When wurtzite-stannite MgCu<sub>2</sub>SiSe<sub>4</sub> (+1.2% uniaxial strain parallel to [010]) is calculated with HSE06 hybrid DFT, the computed band-gap energy is 2.1 eV.

We ran PET-OMAD-S (machine-learned potential) on C40 CrSi2 (P6222) and found that its polycrystalline shear modulus in the Voigt-Reuss-Hill approximation is 142.2 GPa, its isotropic Young's modulus in the Voigt–Reuss–Hill (VRH) scheme is 345.4 GPa, its elastic stiffness constant C<sub>11</sub> is 402.5 GPa, its elastic stiffness constant C<sub>12</sub> is 70.01 GPa, its elastic stiffness constant C<sub>13</sub> is 121.5 GPa and its elastic stiffness constant C<sub>33</sub> is 383.9 GPa. In experiments on it, the shear modulus is 147 GPa, the Young's modulus is 354.6 GPa, the C11 is 372.2 GPa (single crystal), the C12 is 45.3 GPa (single crystal), the C13 is 82.6 GPa (single crystal) and the C33 is 385.2 GPa (single crystal).

When CaB<sub>2</sub>SiO<sub>6</sub> (R-3, no. 148) is calculated with r2SCAN meta-GGA, the frequency of the lowest Γ-point optical mode (negative values denote imaginary frequencies) is 199.1 cm^-1, the mean phonon thermal conductivity κ<sub>ph</sub> at a temperature of 300 K is 16.06 W m-1 K-1, the lattice thermal conductivity perpendicular to the c axis at 300 K is 19.27 W m-1 K-1, the lattice contribution to the c-axis thermal conductivity at 300 K is 9.641 W m-1 K-1 and the average lattice thermal conductivity of the isotopically pure crystal at 300 K is 16.31 W m-1 K-1.

When Zr<sub>3</sub>TaN (Pm-3m, no. 221) is calculated with MS0, the atomic volume is 18 Å³ per atom.

We ran DFT (PBEsol) on Cu2Al2Se3S (Pm) and found that its direction-averaged optical dielectric constant is 5.585 and its orientationally averaged refractive index in the long-wavelength limit is 2.363.

We ran SevenNet-0 (machine-learned potential) on ScRhGe (P-62m) and found that its formation energy is -1.0 eV/atom.

We ran PET-OMat-S (machine-learned potential) on Zr2Co2Ag (Immm) (-0.75% biaxial strain in the (001) plane) (remark: without LO-TO splitting) and found that its top zone-centre optical mode is 269 cm^-1.

When ordered Mg<sub>0.5</sub>Hg<sub>0.5</sub>S (P-4m2, no. 115) is calculated with AK13, the computed band-gap energy is 2.4 eV.

We ran BLYP on Mg<sub>2</sub>PbGeP<sub>4</sub> (I-4, no. 82) and found that its electron effective mass m* is 0.08 m0.

When Ni3RhZr8 (P422) is calculated with HSE06 hybrid DFT, the formation energy is -0.4 eV/atom.

When Au<sub>2</sub>InO<sub>4</sub> (I4<sub>1</sub>/a, no. 88) is calculated with SevenNet-0 (machine-learned potential), the atomic volume is 13 Å³ per atom.

When LuMn<sub>2</sub>Si<sub>2</sub> (I4/mmm, no. 139) is calculated with r2SCAN meta-GGA (remark: doubtful), the frequency of the lowest Γ-point optical mode (negative values denote imaginary frequencies) is 138.2 cm^-1.

When RbGeO<sub>6</sub>I (P312, no. 149) is calculated with PBEsol+D3(BJ), the atomic volume is 15 Å³ per atom.

We ran DFT (PBEsol) on Cs<sub>4</sub>AuHCl<sub>2</sub> (P2/m, no. 10) (+1.5% uniaxial strain parallel to [010]) (remark: without LO-TO splitting) and found that its top zone-centre optical mode is 411 cm^-1.

When CsRb<sub>2</sub>LaI<sub>6</sub> (R3, no. 146) is calculated with r2SCAN meta-GGA (remark: doubtful), the directionally averaged hole effective mass (harmonic mean) is 5.668 m0.

We ran PET-MAD-S 1.6 (machine-learned potential) on MgBeC4 (Cmmm) and found that its atomic volume is 11 Å³ per atom.

We ran DFT-LDA on LiYPdGe (F-43m) and found that its electron effective mass m* is 0.41 m0.

We ran DFT-LDA on ordered Ba<sub>0.25</sub>Sr<sub>0.75</sub>HP (Imm2, no. 44) and found that its formation energy is -0.8 eV/atom.

When PtCu<sub>2</sub>Al (P4/mmm, no. 123) is calculated with r2SCAN meta-GGA, the density of electronic states g(E) within roughly 0.2 eV on either side of the Fermi level is 0.369 states/eV per atom, the mean Fermi speed is 6.919 10⁵ m/s, the polycrystalline shear modulus in the Voigt-Reuss-Hill approximation is 64.05 GPa, the isotropic Young's modulus in the Voigt–Reuss–Hill (VRH) scheme is 172.0 GPa, the elastic stiffness constant C<sub>11</sub> is 237.3 GPa and the elastic stiffness constant C<sub>12</sub> is 180.0 GPa.

We ran DFT (PBEsol) on Ca2CdAsSb (Cmc21) and found that its atomic volume is 27 Å³ per atom.

When K2TiCl2I4 (C2/m) (on the lattice of K2HfCl2I4) is calculated with r2SCAN+D3(BJ)-ATM, the computed minimum vertical band gap is 1.042 eV.

We ran r2SCAN meta-GGA on RbAgGaF<sub>5</sub> (Pmmm, no. 47) and found that its atomic volume is 17 Å³ per atom.

We ran DFT (PBEsol) on Ba2Mg2CuAg (Imma) and found that its density of electronic states g(E) within roughly 0.4 eV on either side of the Fermi level is 0.755 states/eV per atom, its polycrystalline shear modulus in the Voigt-Reuss-Hill approximation is 9.35 GPa, its isotropic Young's modulus in the Voigt–Reuss–Hill (VRH) scheme is 24.54 GPa, its largest normal-mode wavenumber at the simulation cell's Brillouin-zone center is 235.8 cm^-1, its mixing energy relative to BaMgCu and BaMgAg in the P4/nmm structure is 4.569 meV atom⁻¹ and its VRH Poisson's ratio is 0.313.

When MnV<sub>4</sub>W (F-43m, no. 216) is calculated with DFT-LDA, the density of electronic states g(E) within roughly 0.2 eV on either side of the Fermi level is 0.957 states/eV per atom, the spin polarization near the Fermi level is 57.44 % and the largest local spin magnetic moment μ<sub>spin</sub> is 2.273 Bohr magnetons.

We ran HSE06 hybrid DFT on TiPtSi (F-43m) and found that its computed band-gap energy is 1.6 eV.

We ran r2SCAN+D3(BJ)-ATM on Ba<sub>2</sub>LaNbO<sub>6</sub> (I4/m, no. 87) and found that its direction-averaged optical dielectric constant is 4.496, its orientationally averaged refractive index in the long-wavelength limit is 2.120 and its Δn (n<sub>e</sub> − n<sub>o</sub>) is 0.034.

When Sc<sub>2</sub>GeS (R-3m, no. 166) is calculated with DFT (PBEsol), the elastic stiffness constant C<sub>13</sub> is 67.90 GPa, the elastic stiffness constant C<sub>33</sub> is 148.0 GPa, the elastic stiffness constant C<sub>44</sub> is 77.89 GPa, the VRH Poisson's ratio is 0.299, the polycrystalline longitudinal elastic wave velocity v<sub>l</sub> is 5.799 km/s and the polycrystalline shear wave velocity is 3.107 km/s.

We ran PET-OMAD-S (machine-learned potential) on Ca<sub>4</sub>Mg (I4/m, no. 87) and found that its bulk modulus is 20 GPa.

When SiAs (I4mm) is calculated with HSE06 hybrid DFT, the atomic volume is 18 Å³ per atom.

When zinc-blende GaAs (+2.4% uniaxial strain parallel to [111]) is calculated with HSE06 hybrid DFT, the atomic volume is 23 Å³ per atom. As measured, unstrained GaAs (F-43m) has a volume of 22.59 Å³/atom (diffraction).

We ran PET-OMat-S+D3(BJ) (machine-learned potential) on ordered Ba<sub>0.875</sub>Ca<sub>0.125</sub>O (P-6m2, no. 187) and found that its atomic volume is 20 Å³ per atom.

We ran OFR2 on Ta2V3Mo (R-3m) and found that its atomic volume is 15 Å³ per atom.